DFT results

Task: estimate the DFT-r2SCAN result for cubic Sr2Rh4H13 (strontium rhodium hydride) (F-43m, cubic).
Answer: theoretical density 5.79 g/cm^3, crystal binding energy relative to isolated atoms 3.28 eV/atom and N(E_F) 0.16 per eV per atom

Q: What does DFT-r2SCAN give for orthorhombic TlMgCl3 (thallium magnesium chloride) (Pnma, orthorhombic)?
A: The magnetic moment per atom is 0.00 Bohr magnetons per atom.

Q: What does r²SCAN+D4 give for monoclinic Lu(OH)2Cl (P21/m, monoclinic)?
A: The average volume per atom is 11.3 Å3/atom.
In the lab, it shows a volume of 11.46 Å³/atom (140 K, diffraction).

Task: estimate the DFT-HSE06 result for Li2SiAs2 (Ibam).
Answer: computed smallest direct band-gap energy E_g,dir 1.67 eV

Q: What does a fit to the RPA's screening (on r²SCAN's bands) give for CaZn2N2 (P63/mmc)?
A: The inverse screening length μ is 1.40 Å⁻¹.

Task: estimate the DFT-r2SCAN result for hexagonal Fe-Zn compound Fe3Zn (P63/mmc, hexagonal).
Answer: theoretical density 7.92 g/cm^3, crystal binding energy relative to isolated atoms 3.82 eV/atom and N(E_F) 0.663 per eV per atom

Q: What does r²SCAN+rVV10 give for RbCuF3 (I4/mcm)?
A: The magnetic moment per atom is 0.00 Bohr magnetons per atom.

Task: estimate the DFT-r2SCAN result for tetragonal UAsP (P4/nmm, tetragonal).
Answer: energy released upon reaction with solid Fe 0.45 eV/atom and relative mass increase Δm/m_0 for the first Fe uptake step 12.2 %

Q: What does HSEsol give for hexagonal Hg2MoSe2 (mercury molybdenum selenide) (P63/mmc, hexagonal)?
A: The magnetic moment per atom is 0.00 Bohr magnetons per atom.

Q: What does r²SCAN+U give for monoclinic Cs2Fe(SO4)F2 (P21, monoclinic)?
A: The average volume per atom is 19.7 Å3/atom.

Q: What does DFT-r2SCAN give for cubic Gd-Ag-In compound GdAg4In (F-43m, cubic)?
A: The E_form is -0.24 eV/atom.

Task: estimate the r²SCAN+U result for Cs2CoO3 (Cmcm).
Answer: magnetic moment per atom 0.00 Bohr magnetons per atom

Task: estimate the r²SCAN+rVV10 result for TlMoCl4 (P-1).
Answer: site magnetic moment (max.) 1.64 μB, magnetic polarization J 0.00 T and min(E_non-FM) − E_FM -215.7 meV per magnetic atom

Task: estimate the rev-vdW-DF2 result for tetragonal KBe2AsSe (I4mm, tetragonal).
Answer: average volume per atom 19.5 Å3/atom

Q: What does r²SCAN+rVV10 give for monoclinic K2FeAuCl6 (potassium iron gold chloride) (P21/c, monoclinic)?
A: The theoretical density is 3.53 g/cm^3, the decomposition energy (negative if stable) is 54 meV atom⁻¹ and the crystal binding energy relative to isolated atoms is 3.29 eV/atom.

Task: estimate the DFT-PBE result for β-WB.
Answer: K_0 342 GPa
In experiments on WB (I41/amd), the bulk modulus is 381 GPa (powder, radial X-ray diffraction in a diamond anvil cell to 36 GPa).

Q: What does DFT-PBE give for monoclinic Cs3AcBr6 (cesium actinium bromide) (P21/c, monoclinic)?
A: The E_form is -1.95 eV/atom.

Q: What does DFT-PBE give for triclinic KNiI4 (potassium nickel iodide) (P-1, triclinic)?
A: The magnetic moment per atom is 0.01 Bohr magnetons per atom.

Q: What does an independent-particle absorption spectrum (PBE, shifted to HSE06's gap) give for K3PrS3 (R3c) (gap: HSE06, wavelength: 589, thickness: 500)?
A: The V_d is 12.4.

Q: What does the RPA on formation and cohesion (on PBEsol's orbitals) give for ZrSeS (P21/m) (remark: from hcp Zr)?
A: The formation energy E_f at the RPA level is -1.60 eV/atom.

Q: What does r²SCAN+rVV10 give for trigonal Cs2PdC2 (cesium palladium carbide) (P-3m1, trigonal)?
A: The average volume per atom is 28.6 Å3/atom.
As measured, it has a volume of 29.02 Å³/atom (diffraction).

Q: What does r²SCAN+rVV10 give for orthorhombic MgInI4 (magnesium indium iodide) (P222, orthorhombic)?
A: The average volume per atom is 43.7 Å3/atom.

Q: What does DFT-r2SCAN give for B2O3 (Aea2) (no spin)?
A: The E_form is -2.52 eV/atom.
In experiments on B2O3 (phase not stated), the formation enthalpy is -1270 kJ/mol (from combustion enthalpy of the element).

Task: estimate the r²SCAN+U result for rhombohedral NbVBr6 (niobium vanadium bromide) (R-3, rhombohedral).
Answer: magnetic moment per atom 0.00 Bohr magnetons per atom

Q: What does r²SCAN+rVV10 give for triclinic AgTcF7 (silver technetium fluoride) (P-1, triclinic)?
A: The theoretical density is 4.43 g/cm^3, the decomposition energy (negative if stable) is 17 meV atom⁻¹ and the crystal binding energy relative to isolated atoms is 3.76 eV/atom.

Task: estimate the r²SCAN+rVV10 result for Rb3Ca2MgBi3 (Cmme).
Answer: average volume per atom 39.7 Å3/atom

Task: estimate the r²SCAN+U result for orthorhombic CrAsO4 (Cmcm, orthorhombic).
Answer: magnetic moment per atom 0.00 Bohr magnetons per atom

Task: estimate the DFT-r2SCAN result for monoclinic NaHP2O6 (C2, monoclinic).
Answer: magnetic moment per atom 0.00 Bohr magnetons per atom

Q: What does DFT-HSE06 give for orthorhombic PbO (lead oxide) (Aem2, orthorhombic)?
A: The computed bandgap is 2.55 eV.
Experimentally, PbO (tetragonal, P4/nmm) has a band gap of 1.9 eV (indirect).

Task: estimate the DFT-r2SCAN result for LiScS2 (Pm).
Answer: theoretical density 2.66 g/cm^3, decomposition energy (negative if stable) 35 meV atom⁻¹ and crystal binding energy relative to isolated atoms 4.87 eV/atom

Q: What does DFT-PBE give for hexagonal PrHBr2 (P63/mmc, hexagonal)?
A: The theoretical density is 4.39 g/cm^3 and the decomposition energy (negative if stable) is -59 meV atom⁻¹.

Q: What does DFT-PBE give for tetragonal MgBeSi2N4 (I-4, tetragonal)?
A: The average volume per atom is 9.7 Å3/atom.